Relaxed structures from a DFT study of interstitial O in C (Fd-3m)

They can include metastable forms and reference structures, such as a clean host or a free molecule. Learned potentials proposed many of the starting structures, and made any amorphous part.

A periodic cell (C128O), relaxed in r2SCAN with forces of up to 0.46 eV/Å left:
129
Lattice="7.1195 -7.1195 0 7.1195 0 7.1195 0 -7.1195 7.1195" pbc="T T T"
O 6.751 -6.949 0.211
C 4.906 -4.003 1.336
C 3.119 -2.221 1.331
C 1.425 -0.404 1.4
C 6.762 -5.63 1.486
C 7.566 -8.426 2.206
C 5.82 -6.65 2.236
C 4.012 -4.897 2.221
C 2.224 -3.113 2.218
C 6.689 -7.549 3.115
C 4.906 -5.783 3.116
C 3.114 -4.01 3.108
C 1.329 -2.221 3.101
C 4.89 -2.233 3.099
C 3.122 -0.438 3.119
C 8.486 -5.754 3.157
C 6.687 -3.963 3.155
C 7.564 -10.235 4.002
C 9.335 -8.454 3.995
C 5.796 -8.447 4.003
C 4.012 -6.671 4.006
C 7.577 -6.663 4.013
C 2.224 -4.9 4.005
C 5.789 -4.891 4.009
C 3.997 -3.124 3.995
C 4.826 -0.469 4.817
C 6.682 -9.342 4.895
C 4.906 -7.56 4.895
C 8.459 -7.561 4.896
C 3.118 -5.788 4.897
C 6.683 -5.78 4.899
C 10.246 -5.781 4.903
C 1.329 -4.016 4.896
C 4.889 -4.02 4.885
C 8.465 -3.991 4.91
C 6.664 -2.252 4.867
C 3.092 -2.239 4.879
C 7.565 -12.03 5.809
C 5.796 -10.234 5.79
C 9.334 -10.242 5.783
C 7.569 -8.452 5.785
C 11.087 -8.48 5.758
C 4.016 -8.448 5.789
C 2.232 -6.668 5.804
C 5.792 -6.672 5.786
C 9.349 -6.673 5.785
C 4.003 -4.899 5.785
C 7.571 -4.892 5.788
C 5.766 -3.145 5.768
C 6.451 -0.687 6.432
C 4.822 -2.306 6.648
C 6.689 -11.122 6.687
C 4.906 -9.342 6.677
C 8.459 -9.342 6.676
C 3.129 -7.558 6.68
C 6.682 -7.562 6.675
C 10.235 -7.57 6.667
C 4.902 -5.783 6.675
C 8.463 -5.783 6.676
C 12.031 -5.813 6.665
C 1.418 -5.72 6.711
C 3.12 -4.001 6.68
C 6.676 -4.01 6.67
C 10.247 -4.003 6.679
C 8.45 -2.215 6.68
C 12.798 -8.588 7.491
C 5.822 -12.003 7.588
C 9.392 -11.968 7.584
C 11.1 -10.258 7.56
C 4.013 -10.231 7.567
C 7.577 -10.224 7.574
C 5.792 -8.451 7.566
C 9.349 -8.452 7.564
C 2.234 -8.432 7.57
C 4.017 -6.667 7.571
C 7.571 -6.673 7.565
C 11.134 -6.683 7.555
C 5.789 -4.895 7.565
C 9.352 -4.894 7.565
C 7.566 -3.117 7.558
C 7.811 -13.559 7.797
C 12.027 -7.574 8.426
C 10.246 -5.788 8.45
C 6.669 -2.225 8.42
C 8.485 -11.081 8.484
C 6.683 -9.339 8.458
C 10.244 -9.336 8.457
C 4.902 -7.562 8.455
C 8.463 -7.562 8.454
C 3.148 -5.765 8.473
C 6.681 -5.784 8.454
C 4.901 -4.002 8.454
C 8.459 -4.005 8.451
C 5.79 -10.229 9.347
C 12.911 -10.228 9.339
C 4.004 -8.452 9.34
C 7.571 -8.449 9.346
C 11.138 -8.445 9.341
C 5.789 -6.673 9.343
C 9.352 -6.673 9.343
C 7.568 -4.895 9.343
C 9.395 -13.773 9.392
C 11.144 -12.002 9.355
C 7.605 -11.914 9.442
C 9.365 -10.206 9.36
C 10.253 -11.11 10.247
C 8.464 -9.328 10.246
C 12.028 -9.335 10.233
C 6.676 -7.568 10.228
C 10.245 -7.559 10.235
C 4.902 -5.783 10.236
C 8.459 -5.787 10.232
C 6.679 -4.005 10.232
C 11.103 -13.797 11.102
C 12.911 -12.017 11.128
C 7.567 -10.221 11.136
C 11.139 -10.225 11.132
C 5.767 -8.469 11.094
C 9.353 -8.442 11.133
C 7.566 -6.679 11.12
C 9.365 -11.996 11.152
C 12.028 -11.124 12.022
C 10.246 -9.335 12.022
C 8.45 -7.558 12.022
C 6.67 -5.816 12.012
C 12.806 -13.863 12.774
C 11.14 -12.017 12.914
C 9.353 -10.224 12.916
C 7.551 -8.501 12.856
